DFT results

* Cs2Cd2Cl3I3 (P-4m2): DFT-PBE formation energy per atom -1.3 eV atom⁻¹
* Nb-W-Mo compound NbW2Mo3 (C2/m): DFT-r2SCAN computed bandgap energy 0.0 eV
* SnTiN2 (tin titanium nitride) (Ima2): PET-OMAD-S (machine-learned potential) polycrystalline shear modulus in the Voigt-Reuss-Hill approximation 40.74 GPa, Hill-averaged Young's modulus 107.0 GPa, ν_VRH 0.313, longitudinal wave velocity of the polycrystalline aggregate 5.233 km s⁻¹, vt (polycrystal) 2.728 km s⁻¹, Debye temperature from elastic constants 370.5 K
* Hf2TiNiSi8 (Pm): PET-OMat-S (machine-learned potential) (remark: without LO-TO splitting) ω_max(Γ) 431 cm-1
* GaAl4P5 (gallium aluminum phosphide) (Imm2), uniaxially strained by +0.5% along [010]: DFT-r2SCAN mean atomic volume 21 Å^3/atom
* InAlNSb (R3m): PET-OMat-S (machine-learned potential) lowest Γ-point phonon frequency excluding acoustic modes (imaginary reported as negative) 68.36 cm-1
* Ni-Cu compound NiCu (P-6m2): DFT-PBEsol D_calc 9.396 g/cm3, mean nearest-neighbour distance 2.468 Å, length of lattice vector a 2.468 Å, cell parameter along the c axis 4.097 Å, minimum pair distance r_min around Ni sites 2.468 Å
* Ba2ScSbS6 (Fm-3m): DFT (LDA) D_calc 4.432 g/cm3, mean nearest-neighbour distance 2.656 Å, length of lattice vector a 9.830 Å, avg. NN distance at the Sc site (6 neighbors) 2.466 Å
* MoCr3O8 (molybdenum chromium oxide) (P2/m), uniaxially strained by -2.4% along [001]: revPBE total magnetic moment per atom 0.6 μ_B/atom
* Hg2SSe (P3m1): DFT (LDA) (remark: without LO-TO splitting) ω_max(Γ) 278 cm-1
* langasite-type Sr3Al3Si2TaO14: SevenNet-l3i5+D3(BJ) (machine-learned potential) C44 59.15 GPa, ν_VRH 0.286, longitudinal wave velocity of the polycrystalline aggregate 6.179 km s⁻¹, vt (polycrystal) 3.384 km s⁻¹, Debye temperature from elastic constants 479.3 K
* WMo2N3 (tungsten molybdenum nitride) (P63/mmc), P = 5 GPa: DFT-PBE mean atomic volume 10 Å^3/atom
* SnSiO4 (Cmmm), fixed SnGeO4 cell: GLLB-SC computed bandgap energy 3.4 eV
* Ge2NCl, ultrathin sheet: DFT-PBE electron affinity 4.0 eV
* Zr2V3Fe9P7 (zirconium vanadium iron phosphide) (P-6): DFT-PBE largest local magnetic moment (spin contribution) 2.010 Bohr magnetons
* germanium disulfide-II: B3PW91 computed smallest direct gap 3.885 eV
* Gd3MnB7 (gadolinium manganese boride) (Cmcm): PBE+U largest local magnetic moment (spin contribution) 6.980 Bohr magnetons
* Ni-Ru compound NiRu2 (P-3m1): DFT-PBEsol incompressibility 291 GPa
* SnSi3 (C2): PBE+SOC N(E) within ~0.2 eV of EF 0.167 states/eV per atom
* Cd2SeTe (R3m), +1% biaxial strain in the (0001) plane: PET-MAD-S 1.6+D3(BJ) (machine-learned potential) energy difference ΔE with respect to the unstrained lattice 1.253 meV/atom, average in-plane normal stress (+ tensile, − compressive) 0.653 GPa
* CaSnMoO6 (calcium tin molybdenum oxide) (P312): HSE06@PBE computed smallest direct gap 3.981 eV
* monoclinic KO3Cl, under +1.5% shear between [100] and [010]: DFT-PBEsol energy difference ΔE with respect to the unstrained lattice 0.186 meV/atom, σ_shear 0.230 GPa
* niobium gallium carbide MAX phase (P63/mmc): DFT-PBE formation energy per atom -0.6 eV atom⁻¹
* tetragonal perovskite lead titanate, uniaxially strained by +1.5% along [110]: DFT-PBE length of lattice vector a 3.868 Å, cell parameter along the c axis 4.686 Å, D_calc 7.180 g/cm3, mean nearest-neighbour distance 1.994 Å, shortest O–neighbor distance in the first coordination shell 1.741 Å, d_max from O to its first coordination shell 1.998 Å [measured: unstrained PbTiO3 (perovskite, P4mm): density 8.014 g/cm³ (from unit-cell volume); unstrained PbTiO3 (P4mm): a = 3.904, c = 4.157 Å (295 K, experimental ambient value quoted from Joseph et al.)]